NbSi5C3Ge3 in P3m1, +2.4% biaxial strain in the (0001) plane / rSCAN / DOS near E_F (about ±0.4 eV): 0.241 states/eV per atom
BiMnNi₂O₆ in R3, rhombohedral / PBE+U / formation energy per atom: -1.44 eV/atom
rocksalt lead monosulfide, +0.5% biaxial strain in the (001) plane / PBE / atomic volume: 27.4 Å³/atom [experiment: unstrained PbS (Fm-3m): volume = 26.06 Å³/atom (250 K, diffraction)]
Al₂TaNbO₈ in Imm2, orthorhombic / PBEsol / ρ_calc: 6.117 g/cm^3 / average nearest-neighbor distance: 1.902 Å / unit cell dimension a: 6.466 Å / b-axis lattice constant: 6.475 Å / unit cell dimension c: 5.911 Å / mean bond length between the Al site and its 6 nearest neighbours: 1.929 Å